Calculated properties

Task: estimate the HSE06, with r2SCAN's spin-orbit correction result for Na<sub>5</sub>ReO<sub>6</sub> (space group #12).
Answer: calculated band gap in the photodiode 3.65 eV

Task: estimate the r2SCAN+rVV10 result for thallium indium sulfide-III.
Answer: density 6.71 g/cm³, energy above competing phases -30 meV/atom and cohesive energy 3.50 eV/atom

Task: estimate the r2SCAN+rVV10 result for B20 RuGe.
Answer: density 10.19 g/cm³, energy above competing phases 3 meV/atom and cohesive energy 5.66 eV/atom

Task: estimate the r2SCANh result for zirconium(IV) molybdate (space group #31).
Answer: formation energy -2.5 eV/atom

Q: What does r2SCAN+rVV10 give for Al<sub>4</sub>Se<sub>3</sub> (0 1 1) (space group #58)?
A: The ionization potential is 4.2 eV.

Q: What does linear response in r2SCAN give for CaRuGe (space group #129)?
A: The electron-phonon coupling λ is 0.21.

Q: What does r2SCAN give for MoMn<sub>2</sub>B<sub>4</sub> (space group #71)?
A: The magnetic moment is 0.6 μB/atom.

Task: estimate the r2SCAN result for Ga2Al4O9 (space group C2/m) (temperature: 300, grain: 1).
Answer: lattice thermal conductivity in its best direction at 300 K by the Boltzmann equation in r2SCAN 22.27 W/(m K), mean lattice thermal conductivity with one isotope of each element at 300 K by the Boltzmann equation in r2SCAN 20.49 W/(m K), share of the heat-carrying phonons' scattering that is by four-phonon collisions at 300 K by the Boltzmann equation in r2SCAN 2.5 %, free path beyond which half of the heat is carried at 300 K by the Boltzmann equation in r2SCAN 115.5 nm, lattice thermal conductivity along a at 300 K by the Boltzmann equation in r2SCAN 17.63 W/(m K) and lattice thermal conductivity along b at 300 K by the Boltzmann equation in r2SCAN 22.27 W/(m K)

Q: What does Boltzmann equation in r2SCAN, with Al's mass set to 65.4 give for Zn2Al2S5 (space group C2) (temperature: 300, grain: 20, mass of: Al, mass: 65.4)?
A: The mean lattice thermal conductivity at 300 K by the Boltzmann equation in r2SCAN, with one element's mass changed is 9.83 W/(m K), the lattice thermal conductivity in its best direction at 300 K by the Boltzmann equation in r2SCAN, with one element's mass changed is 11.63 W/(m K), the lattice thermal conductivity in its worst direction at 300 K by the Boltzmann equation in r2SCAN, with one element's mass changed is 8.82 W/(m K), the ratio of the best direction's lattice thermal conductivity to the worst's at 300 K by the Boltzmann equation in r2SCAN, with one element's mass changed is 1.32, the mean lattice thermal conductivity with one isotope of each element at 300 K by the Boltzmann equation in r2SCAN, with one element's mass changed is 9.99 W/(m K) and the mean width of the phonons, as a share of their frequency, at 300 K by the Boltzmann equation in r2SCAN, with one element's mass changed is 1.36 %.

Task: estimate the r2SCAN+rVV10 result for the (211) surface of Rb2HgSnTe4 (space group I-42m).
Answer: surface energy 0.3 J/m2

Q: What does r2SCAN give for Ag<sub>2</sub>ZnSiO<sub>4</sub> (space group #7)?
A: The electronic permittivity is 4.06.

Task: estimate the r2SCAN+rVV10 result for Zn<sub>4</sub>TeSe<sub>3</sub> (space group #121).
Answer: density 5.47 g/cm³, energy above competing phases 14 meV/atom and cohesive energy 2.91 eV/atom

Task: estimate the Boltzmann equation in r2SCAN result for Sc<sub>2</sub>TiO<sub>5</sub> (space group #62).
Answer: mean width of the phonons, as a share of their frequency, at 300 K by the Boltzmann equation in r2SCAN 14.40 %

Q: What does a model fitted to full electron-phonon transport (PBEsol, on bands fitted to HSE06's) give for ZnGa2GeN4 (space group Pmn21) (carriers: electrons)?
A: The best power factor with electrons, as a mean over directions, by a model fitted to full matrix elements is 14 μW/(cm K²).

Task: estimate the Boltzmann equation in PET-MAD, on a structure that the potential relaxed and DFT didn't result for Ca<sub>3</sub>AlN<sub>3</sub> (space group #14) (temperature: 300, grain: 20).
Answer: mean lattice thermal conductivity in grains of 20 nm at 300 K by the Boltzmann equation in a learned potential 2.03 W/(m K)

Q: What does AMSET (on r2SCAN's bands) give for InGa<sub>2</sub>Te<sub>3</sub> (space group #12)?
A: The mobility of electrons in the photodiode is 166.8 cm²/(V s) and the mobility of holes in the photodiode is 59.2 cm²/(V s).

Task: estimate the r2SCAN with the gap of HSE06, with independent particles result for Sr<sub>2</sub>PdO<sub>3</sub> (space group #71).
Answer: film's extinction coefficient k at 193 nm 1.02, film's refractive index n at 193 nm 2.22 and thickness for an optical density of 3 at 193 nm 102 nm

Task: estimate the r2SCAN result for Sc<sub>5</sub>N<sub>4</sub> (10-14) (space group #166).
Answer: work function 2.9 eV

Task: estimate the r2SCAN result for YAlC (space group #63).
Answer: volume 18 Å³/atom

Q: What does r2SCAN give for In2Se2S (space group I41md)?
A: The formation energy is -0.7 eV/atom.

When Ga (C2/c) is measured, the volume is 18.54 Å³/atom (248 K, diffraction).
Task: estimate the r2SCAN result for beta-elemental gallium.
Answer: volume 18 Å³/atom

Q: What does r2SCAN give for Ca4Ta2O9 (space group P-3c1)?
A: The electron effective mass is 5.40 m_e.

Experimentally, InSiTe3 (P-3) has a thermal conductivity of 0.75 W/(m K) (polycrystal, 95% dense, 295 K, laser flash).
Q: What does Boltzmann equation in r2SCAN+rVV10 give for InSiTe<sub>3</sub> (space group #162)?
A: The share of the lattice thermal conductivity that is tunnelling between modes at 300 K by the Boltzmann equation in r2SCAN is 5.27 %, the ratio of the best direction's lattice thermal conductivity to the worst's at 300 K by the Boltzmann equation in r2SCAN is 2.75, the lattice thermal conductivity in its worst direction at 300 K by the Boltzmann equation in r2SCAN is 0.90 W/(m K), the mean width of the phonons, as a share of their frequency, at 300 K by the Boltzmann equation in r2SCAN is 2.23 % and the mean lattice thermal conductivity at 300 K by the Boltzmann equation in r2SCAN is 1.95 W/(m K).

Q: What does r2SCAN, with independent particles give for Pb<sub>2</sub>TiO(AsO<sub>4</sub>)<sub>2</sub> (space group #15) (gap: own)?
A: The highest principal long-wave refractive index is 2.30 and the energy of the single oscillator that stands for its dispersion is 5.8 eV.

Q: What does Boltzmann equation in r2SCAN give for Cu3AsSe2S2 (space group C2)?
A: The share of the lattice thermal conductivity that is tunnelling between modes at 300 K by the Boltzmann equation in r2SCAN is 3.26 % and the mean width of the phonons, as a share of their frequency, in r2SCAN at 300 K is 3.3 %.

Q: What does Eliashberg theory (on r2SCAN's linear response, with PBEsol's spin-orbit correction) give for Ta<sub>5</sub>W<sub>4</sub> (space group #139) (spin-orbit: if heavy)?
A: The coherence length without defects in r2SCAN, with any correction for spin-orbit coupling is 570 nm and the product of λ and the phonons' mean square energy in r2SCAN, with any correction for spin-orbit coupling is 140 meV².

Task: estimate the r2SCAN result for Ga<sub>2</sub>SnO<sub>4</sub> (space group #40).
Answer: Debye mean of the sound speeds 2.38 km/s, highest sound speed in any direction 5.34 km/s, lowest sound speed in any direction 1.08 km/s, acoustic impedance of a polycrystal 21.8 MRayl and least lattice thermal conductivity at 300 K by Cahill's model 0.73 W/(m K)

Q: What does HSE06 give for Na<sub>2</sub>ZnSi<sub>3</sub>O<sub>8</sub> (space group #4)?
A: The magnetic moment is 0.0 μB/atom.

Task: estimate the r2SCAN+rVV10 result for aluminium monoselenide (space group #194).
Answer: formation energy -0.8 eV/atom

Task: estimate the r2SCAN result for Fe<sub>6</sub>Al<sub>2</sub>C (space group #123).
Answer: volume 12 Å³/atom

Q: What does r2SCAN give for BaAgGa<sub>6</sub> (space group #123)?
A: The volume is 21 Å³/atom.

Task: estimate the isotropic Eliashberg theory in r2SCAN result for Sc5ZrN6 (space group C2/m).
Answer: superconducting temperature by isotropic Eliashberg theory 0.0 K